| compound | symmetry | system | theory | remark | result | measured |
|---|---|---|---|---|---|---|
| tetragonal silver gallium sulfide | - | relaxed from I-42d | PBE | doubtful | static permittivity 10.5 | static permittivity = 8.37 (chalcopyrite) |
| cubic strontium stannate | - | at 3 GPa | GW (G0W0 from PBE) | - | calculated band gap 2.70 eV | SrSnO3 (Pnma) at ambient pressure: band gap = 3.93 eV |
| monoclinic hafnium oxide | P2₁/c, no. 14 | -1.5% biaxial strain parallel to (010) | PBE | - | mean electron mass 1.19 m_e | - |
| MoW2N3 | P-62c | - | PBEsol | doubtful: the cell's symmetry or starting geometry may have kept it from a lower structure | mean distance to the nearest neighbour 2.174 Å; shortest distance from N to its first shell of neighbours 2.169 Å; longest distance from N to its first shell of neighbours 2.184 Å | - |
| GaAl₂Sb₂As | P3m1, no. 156 | - | PBE+D4 | - | volume 27.1 Å³/atom | - |
| potassium chromium oxide (KCr₃O₈) | C2/m, no. 12 | -2% strain applied along the [001] axis | CHGNet 0.3.0 (machine-learned potential) | - | energy relative to the unstrained cell 0.470 meV/atom; uniaxial stress, positive in tension -0.491 GPa | - |
| yttrium scandium aluminum oxide (YScAl₂O₆) | P-3m1, no. 164 | -2.4% biaxial strain parallel to (10-10) | PBEsol | - | calculated band gap 3.96 eV | - |
| L10 NiFe | P4/mmm | - | PBEsol | without LO-TO splitting | top optical phonon 302 cm-1 | - |
| zirconium molybdenum nickel silicide (ZrMoNiSi₂) | I-4m2, no. 119 | - | revPBE | doubtful: it includes the strain energy of another functional's geometry | energy of formation -0.47 eV/atom | - |
| ordered InSe₀.₂₅S₀.₇₅ | Pm, no. 6 | under +2.4% shear between [001] and [010] | MS2 | doubtful: the k-points may have missed a band edge, or a crossing of bands | calculated band gap 1.09 eV | - |
| FePtNi intermetallic | P3m1, no. 156 | +1% biaxial strain parallel to (0001) | PW91 | - | net moment 1.25 μB/atom | - |
| ZrO2 | P42/nmc | - | PBEsol | - | calculated smallest direct gap 4.132 eV | ZrO2 (tetragonal, P42/nmc): smallest direct gap = 5.87 eV (film, nanostructure, 5 nm layers in Al2O3 nanolaminate, Al2O3 absorption subtracted, optical transmission and reflection) |
| hafnium zirconium tungsten carbide (HfZr₃WC₅) | R3m, no. 160 | uniaxial ε_[11-20] = +3%, ε⊥ = 0 | PBEsol | - | calculated band gap 0.00 eV | - |
| NbW₃SSe₇ | P3m1, no. 156 | +1% strain applied along the [1-100] axis | PBE+D3(BJ) | - | lattice constant a 3.320 Å; lattice constant c 25.23 Å; density 8.529 g/cm³; mean distance to the nearest neighbour 2.529 Å; shortest distance from W to its first shell of neighbours 2.430 Å; longest distance from W to its first shell of neighbours 2.555 Å | - |
| Ba3SrNb2O9 | P63/mmc | -0.75% biaxial strain in the (0001) plane | HSE06@PBE | - | calculated band gap 5.36 eV | - |
| ordered Ta₀.₅Nb₀.₅N | C2, no. 5 | - | PBEsol | doubtful | hole mass (harmonic mean over directions) 0.165 m_e | - |
| cesium lead iodide (CsPbI₃) | Pm-3m, no. 221 | using the CsPbBr₃ cell parameters | PW91 | - | calculated band gap 0.81 eV | - |
| barium strontium iridium oxide (Ba₂SrIrO₆) | Fm-3m, no. 225 | -1% strain applied along the [001] axis | PBEsol | not the ground state | density 7.013 g/cm³; mean distance to the nearest neighbour 2.177 Å; shortest distance from Sr to its first shell of neighbours 2.306 Å; longest distance from Sr to its first shell of neighbours 2.345 Å; mean transverse strain 0.347 % | - |
| Ga₂CO | P3m1, no. 156 | - | PBEsol | - | volume 12.3 Å³/atom | - |
| B2 nitinol | - | at 9 GPa | PBEsol | - | lattice constant a 2.922 Å; density 7.092 g/cm³; mean distance to the nearest neighbour 2.531 Å; mean distance from the Ni site to its 8 nearest neighbours 2.531 Å | TiNi (B2, Pm-3m) at ambient pressure: a = 3.015 Å (298 K); TiNi (high-temperature phase, Pm-3m) at ambient pressure: density = 6.45 g/cm³ (Nitinol, near-equiatomic) |
| NaTlSb₂Se₄ | C2/m, no. 12 | uniaxial ε_[001] = +2%, ε⊥ = 0 | SevenNet-0 (machine-learned potential) | without LO-TO splitting | top optical phonon 166 cm-1 | - |
| ordered InAs₀.₅Sb₀.₅ | P-4m2, no. 115 | - | LDA | doubtful: it includes the strain energy of another functional's geometry | energy of formation -0.09 eV/atom | - |
| B1 zirconium nitride | - | - | PBEsol | - | volume 11.8 Å³/atom | volume = 11.99 Å³/atom (diffraction) |
| V4NbC5 | I4/mmm | on the lattice of Ta4NbC5 | PBE | - | density of states within about 0.2 eV of the Fermi level 0.744 states/eV per atom | - |
| cesium strontium iodide (CsSrI₃) | Pm-3m, no. 221 | - | PBE | doubtful | hole mass (harmonic mean over directions) 1.317 m_e | - |
| ilmenite sodium bismuthate | R-3, no. 148 | - | GLLB-SC | - | mean electron mass 0.52 m_e | - |
| Co2RuPdSi8 | Pmm2 | - | MACE-MPA-0 (machine-learned potential) | - | lowest optical phonon at the zone centre (negative if imaginary) 69.75 cm⁻¹ | - |
| Cs₂Tl₂I₃Cl₃ | R3m, no. 160 | +0.5% biaxial strain parallel to (0001) | LDA | doubtful | mean electron mass 0.24 m_e | - |
| Mg₂Zn₄SSe₅ | P3m1, no. 156 | - | MACE-MPA-0+D3(BJ) (machine-learned potential) | - | lowest optical phonon at the zone centre (negative if imaginary) 29.31 cm⁻¹ | - |
| lonsdaleite (carbon) | - | - | revPBE+D3(BJ) | - | hole mass (harmonic mean over directions) 0.456 m_e | C (diamond, Fd-3m): hole mass = 1.1 m_e (single crystal, 1e+16 carriers per cm³, 300 K, type IIb, p-type, optical) |
| Hf₄SO₇ | P1, no. 1 | uniaxial ε_[010] = +2%, ε⊥ = 0 | LDA | - | mean distance to the nearest neighbour 2.098 Å; shortest distance from Hf to its first shell of neighbours 2.002 Å; longest distance from Hf to its first shell of neighbours 2.437 Å | - |
| rhenium antimonide (ReSb₄) | P-1, no. 2 | -0.5% biaxial strain parallel to (100) | PET-OMat-S (machine-learned potential) | - | volume 26.9 Å³/atom | - |